Simulation summary

r2SCAN run on CaPtGa in Pnma finished: volume = 19.8 Å³/atom [experimental value: volume = 20.14 Å³/atom (diffraction)]
HSE06 run on Y6Pt2C in P2_1/c finished: volume = 24.7 Å³/atom
r²SCAN+U+rVV10 run on cubic BAs in F-43m finished: volume = 13.6 Å³/atom [experimental value: volume = 13.63 Å³/atom (diffraction)]
r²SCAN+rVV10 run on ZnIn2SnO6 in R3 finished: volume = 11.9 Å³/atom
HSE06 run on Ca3Al2N4 in C2/c finished: volume = 13.2 Å³/atom [experimental value: volume = 13.42 Å³/atom (293 K, diffraction)]
r2SCAN run on LaCuTe2 in P3m1 finished: volume = 30.8 Å³/atom
r2SCAN run on Pd4Al in I4/m finished: volume = 14.6 Å³/atom
r2SCAN run on PaSc3Ru3 in R-3 finished: volume = 18.1 Å³/atom
r2SCAN run on Mg2Pd5Sn in Pbam finished: volume = 15.8 Å³/atom
r²SCAN+rVV10 run on RbPt2Te3 in R-3m finished: volume = 30.6 Å³/atom
r²SCAN+rVV10 run on Ta3VS6 in P6_322 finished: volume = 17.4 Å³/atom
rev-vdW-DF2 run on LaGeBi in Cmcm finished: volume = 28.3 Å³/atom